Computed values

r2SCAN meta-GGA gives the trigonal Mg₃Nb₆O₁₁ (011̄1) surface (P3̄m1) (remark: may be polar) a surface energy per unit area of 1.67 J/m². HSE06 with spin-orbit coupling where it matters, at 300 K predicts that trigonal CaGaGeH (P3m1) has an electron density-of-states effective mass (HSE06) of 1.23 mₑ. HSE06, without spin-orbit coupling gives monoclinic scandium oxide fluoride (P2₁/c) a calculated band gap energy Eg of the photodiode material of 6.45 eV. r2SCAN meta-GGA predicts that Fe3Co4Ge (P4/mmm) has a magnetic moment per atom of 1.97 μ_B/atom. harmonic phonons (r2SCAN+U, with PBEsol+U's Born charges) gives triclinic Cr₈O₂₁ (P1̄) a lowest ω_opt(Γ) (r2SCAN+U, < 0 if imaginary) of -26 cm⁻¹, a r2SCAN+U wavenumber of the highest optical mode at Γ excluding the non-analytical term of 1089 cm⁻¹, a r2SCAN+U frequency of the lowest cell-doubling zone-boundary phonon (imaginary modes listed as negative) of -28 cm⁻¹, a lowest phonon frequency ω_min in r2SCAN+U (negative if imaginary, otherwise set to 0) of -28 cm⁻¹ and a phonon ω_max (r2SCAN+U) of 1093 cm⁻¹. r2SCAN+U, with HSE06's ε∞ predicts that monoclinic CrP₂O₇ (P2₁) has a maximum thickness-mode coupling k_t² for longitudinal bulk acoustic waves of 1.3 %, a g33,max of 49.4 mV m/N, a (e31,f²/ε)_max of 2.4 GPa and a largest squared coupling factor of the thickness-shear mode of 1.9 %. r2SCAN+rVV10 gives HgCd4Te5 (I-4) (temperature: 300) a r2SCAN Boltzmann-transport lattice thermal conductivity κl along the best-conducting direction at 300 K of 1.46 W/mK, an average LTC at 300 K excluding isotope scattering, from r2SCAN Boltzmann transport calculations of 1.40 W/mK, a four-phonon contribution to the total scattering rate of heat-carrying phonons at 300 K (BTE, r2SCAN) of 31.6 %, a phonon MFP at 50% of cumulative κL at 300 K from the Boltzmann transport equation with r2SCAN of 89.1 nm, a lattice thermal conductivity along the a axis at 300 K from the Boltzmann transport equation with r2SCAN of 1.46 W/mK and a component of the lattice thermal conductivity tensor along b at 300 K (DFT-r2SCAN, BTE) of 1.46 W/mK. r2SCAN+U predicts that triclinic Mn₃Fe₄(PO₄)₆ (P1̄) has a formation energy from the elements of -2.30 eV per atom. r2SCAN meta-GGA gives LuYO2(O2) (Cm) a density of 7.26 g cm⁻³, a decomposition energy (negative if stable) of 17 meV/atom and a cohesive energy of 6.51 eV per atom. r2SCAN meta-GGA gives tetragonal TaNi₃ a cell volume per atom of 12.0 Å³ per atom. In experiments on it, the volume is 12.26 Å³/atom (diffraction). r2SCAN+U gives rhombohedral Na₄Cu₃FeO₈ (R3̄m) a mean linear CTE at 300 K (r2SCAN+U, full QHA) of 15.0 ppm/°C and a degree of cancellation of the positive thermal expansivity contribution by negative-γ phonon modes at T = 300 K (Hubbard-corrected r2SCAN) of 0.00 %. r2SCAN+rVV10 predicts that orthorhombic La₄GeP₂ (Cmcm) (remark: the magnetic order is undecided) has a maximum atomic magnetic moment μ_max of 0.09 μ_B, a magnetization of 0.04 T and a magnitude of the spin polarization at the Fermi level of 12 %. vdW-DF-cx gives SnSb2Te4 (R-3m) a magnetic moment per atom of 0.00 μ_B/atom. HSE06 hybrid DFT predicts that tetragonal AgCuAl₂S₄ (I4̄) has a calculated band-gap energy of 3.07 eV. r2SCAN+rVV10, from the optical spectrum gives NdNi2Si2 (I4/mmm) a plasma frequency ωp of the free electrons of 4.99 eV. r2SCAN meta-GGA predicts that Hf4TiN4 (I4/m) has a formation energy from the elements of -1.74 eV per atom.